| Crystal | Space group | System | Method | Remark | Result | lab value |
|---|---|---|---|---|---|---|
| LuTaSe4 | P2/c | -2% uniaxial strain along [010] | PET-OMat-S (machine-learned potential) | without LO-TO splitting | maximum zone-center phonon frequency (no LO-TO splitting) 258 cm-1 | - |
| ordered Sc0.2Ga0.8N | I4/m, No. 87 | - | PET-OMAD-S+D3(BJ) (machine-learned potential) | - | atomic volume 10 A^3/atom | - |
| Ra4TeSeF4 | Cmmm, No. 65 | - | r²SCAN+rVV10 | - | formation enthalpy -3.3 eV per atom | - |
| RuPt3 | Pm-3m | - | PET-OMat-S (machine-learned potential) | - | lowest zone-centre optic mode frequency (negative when imaginary) 113.8 cm-1 | - |
| hafnium zirconium titanium telluride (HfZrTiTe6) | P3m1, No. 156 | - | BEEF-vdW | - | formation enthalpy -0.8 eV per atom | - |
| spinel Ni2GeO4 | - | 8 GPa | HSE | - | lowest zone-centre optic mode frequency (negative when imaginary) 173.5 cm-1 | - |
| ordered GeSe0.75S0.25 | Cm, No. 8 | - | r²SCAN | without LO-TO splitting | maximum zone-center phonon frequency (no LO-TO splitting) 321 cm-1 | - |
| Zr-Ru-Rh-Ga compound ZrRuRhGa | F-43m, No. 216 | - | r²SCAN | - | a 6.265 Å; D_calc 9.859 g/cm^3; avg. NN distance rNN 2.713 Å; minimum distance from Zr to its nearest neighbors 2.713 Å; maximum first-shell bond length around zirconium 2.713 Å | - |
| HfTiNbCu | P4mm | - | GGA-PBEsol | - | in-plane ρ0 × λ (⊥ c) 6.652 10⁻¹⁶ Ω m²; c-axis resistivity–mean free path product 11.46 10⁻¹⁶ Ω m² | - |
| CuSiO3 | Pmma, No. 51 | +3% uniaxial strain parallel to [010] | PBEsol+SOC | not the ground state | theoretical band gap 0.3 eV | unstrained CuSiO3 (dehydrated dioptase, R-3): band gap 3.52 eV (powder, 300 K, UV-VIS reflectance) |
| Mg3NBi | Pm-3m | - | TM | - | CBM effective mass 0.20 mₑ | - |
| In3Al2As3Bi2 | R3m, No. 160 | - | PET-OMat-S+D3(BJ) (machine-learned potential) | - | formation enthalpy 0.0 eV per atom | - |
| L12 FePd3 | - | 2.5 GPa | MS-PBEl | - | atomic volume 14 A^3/atom | - |
| cadmium mercury zinc sulfide (CdHgZn2S4) | P-42m, No. 111 | under +3.6% shear between [110] and [001] | Hartree-Fock+SOC | - | E_strained − E_unstrained 3.676 meV per atom; stress in shear 1.333 GPa | - |
| CaMg2Se3 | Immm | - | SCAN+rVV10 | - | atomic volume 22 A^3/atom | - |
| Be2SnGeP4 | I-4, No. 82 | - | SOGGA11 | - | formation enthalpy -0.3 eV per atom | - |
| In-Sn compound InSn | P4/mmm, No. 123 | 4 GPa | GGA-PBEsol | - | DOS near EF (about ±0.2 eV) 0.478 states/eV per atom; mean Fermi velocity ⟨vF⟩ 12.27 10⁵ m/s | - |
| cesium rubidium lithium iodide (CsRbLi2I4) | Imm2, No. 44 | +1% (100) biaxial strain | DSH | - | theoretical minimum vertical band gap 6.353 eV | - |
| tantalum phosphide (TaP) | I4_1md, No. 109 | -2.4% uniaxial strain parallel to [001] | r²SCAN | - | E_strained − E_unstrained 6.916 meV per atom; uniaxial normal stress (compression negative) -5.834 GPa | - |
| sodium lithium cadmium oxide (NaLiCdO2) | P3m1, No. 156 | +1.5% (11-20) biaxial strain | TM | - | atomic volume 13 A^3/atom | - |
| KAlO2 | P41212 | - | r²SCAN | - | atomic volume 15 A^3/atom | KAlO2 (Pbca): volume 14.35 Å³/atom (300 K, diffraction) |
| tantalum vanadium nitride (TaVN2) | P31m, No. 157 | - | DFT-LDA | - | theoretical band gap 0.0 eV | - |
| CaWO4 | I41/a | - | vdW-DF-cx | - | atomic volume 13 A^3/atom | volume 13.04 Å³/atom (298 K, diffraction) |
| CuSCO3F3 | R-3, No. 148 | - | rVV10 | - | theoretical band gap 1.5 eV | - |
| CaZn2SSe2 | I-4m2, No. 119 | - | mBEEF | - | hole effective mass (harmonic mean over directions) 1.121 mₑ | - |
| osmium aluminum oxide (OsAlO4) | P2_1/c, No. 14 | - | GGA-PBEsol | - | B0 247 GPa | - |
| CsLiMgO2 | C2/m | - | MACE-MPA-0 (machine-learned potential) | - | atomic volume 16 A^3/atom | - |
| Sr-Ca-Pt-Ga compound Sr3CaPt4Ga2 | C2, No. 5 | - | GGA-PBEsol | - | longitudinal wave velocity of the polycrystalline aggregate 3.687 km/s; S-wave velocity of the polycrystalline material 1.954 km/s; Debye temperature ΘD from the average sound velocity 230.5 K | - |
| ordered Rb0.75K0.25I | Cmmm, No. 65 | - | MACE-MPA-0 (machine-learned potential) | - | atomic volume 50 A^3/atom | - |
| H4SnNBr3 | R3, No. 146 | - | sX-LDA | - | CBM effective mass 0.37 mₑ | - |
| calcium tin oxide (CaSnO3) | R3c, No. 161 | - | SevenNet-0+D3(BJ) (machine-learned potential) | - | formation enthalpy -2.4 eV per atom | - |
| Y3Zn2Si | P4/mmm | on the lattice of Y3Zn2Ga | GAM | - | DOS near EF (about ±0.2 eV) 0.768 states/eV per atom | - |